Benchmark for cubic KZnF3

### Poisson's ratio
| source | value | notes |
|---|---|---|
| SCAN | 0.298 | calculated |
| LDA | 0.313 | calculated |
| vdW-DF-cx | 0.291 | calculated |
| optB86b-vdW | 0.295 | calculated |
| HSE06 | 0.292 | calculated |
| PBEsol | 0.302 | calculated |
| r2SCAN | 0.296 | calculated |
| r2SCAN+D3 | 0.296 | calculated |
| r2SCAN+D4 | 0.296 | calculated |
| PET-OMat-S (machine-learned potential) | 0.301 | calculated |
| PBE | 0.297 | calculated |
| RPBE | 0.288 | calculated |
| PBE0 | 0.293 | calculated |
| r2SCAN+rVV10 | 0.297 | calculated |
| expt. | 0.289 | cubic perovskite, 295 K, Hill average of measured single-crystal elastic constants, ultrasonic pulse |

### Highest zone-center phonon (calculated without LO-TO splitting)
| source | value | notes |
|---|---|---|
| PBEsol | 422.1 cm⁻¹ | calculated |
| r2SCAN | 425 cm⁻¹ | calculated |
| LDA | 467.5 cm⁻¹ | calculated |
| PET-OMAD-S (machine-learned potential) | 415 cm⁻¹ | calculated |
| PBE | 386.3 cm⁻¹ | calculated |
| r2SCAN+rVV10 | 441 cm⁻¹ | calculated |
| expt. | 408 cm⁻¹ | at room temperature, by infrared reflectivity, on a single crystal |

### C11
| source | value | notes |
|---|---|---|
| HSE06 | 131 GPa | calculated |
| r2SCANh | 148 GPa | calculated |
| PET-OMat-S (machine-learned potential) | 118 GPa | calculated |
| optB86b-vdW | 134 GPa | calculated |
| vdW-DF2 | 115 GPa | calculated |
| vdW-DF3-opt2 | 136 GPa | calculated |
| PBEsol | 138.2 GPa | calculated |
| PBE+D3 | 126 GPa | calculated |
| PBE | 116 GPa | calculated |
| LDA | 164 GPa | calculated |
| PBE0 | 132 GPa | calculated |
| PET-OMAD-S (machine-learned potential) | 134.1 GPa | calculated |
| BLYP | 108 GPa | calculated |
| r2SCAN | 145 GPa | calculated |
| expt. | 134.5 GPa | - |

### Debye temperature
| source | value | notes |
|---|---|---|
| r2SCAN | 441 K | calculated |
| PBEsol | 423.6 K | calculated |
| PET-OMAD-S (machine-learned potential) | 420.9 K | calculated |
| PET-OMat-S (machine-learned potential) | 401.9 K | calculated |
| WC | 420.5 K | calculated |
| LDA | 444.2 K | calculated |
| PBE | 406.2 K | calculated |
| expt. | 438 K | 295 K, from elastic constants, VRH average of room-temperature elastic constants of Rousseau et al. |

### Thermal expansion at 300 K
| source | value | notes |
|---|---|---|
| PBE | 16.3 10⁻⁶/K | calculated |
| PBEsol | 14.52 10⁻⁶/K | calculated |
| PET-OMAD-S (machine-learned potential) | 15.66 10⁻⁶/K | calculated |
| expt. | 15 10⁻⁶/K | 295 K, X-ray diffraction |

### Lattice constant a
| source | value | notes |
|---|---|---|
| r2SCANh | 4.037 Å | calculated |
| rVV10 | 4.099 Å | calculated |
| PBEsol | 4.052 Å | calculated |
| revTPSS | 4.085 Å | calculated |
| HSEsol | 4.022 Å | calculated |
| PBE0 | 4.076 Å | calculated |
| LDA | 3.973 Å | calculated |
| r2SCAN+D3 | 4.031 Å | calculated |
| BLYP | 4.162 Å | calculated |
| HSE06+D3 | 4.041 Å | calculated |
| r2SCAN | 4.05 Å | calculated |
| rev-vdW-DF2 | 4.081 Å | calculated |
| PBE | 4.127 Å | calculated |
| MS2 | 4.047 Å | calculated |
| expt. | 4.06 Å | perovskite, cubic perovskite cell |
| expt. | 4.056 Å | cubic perovskite |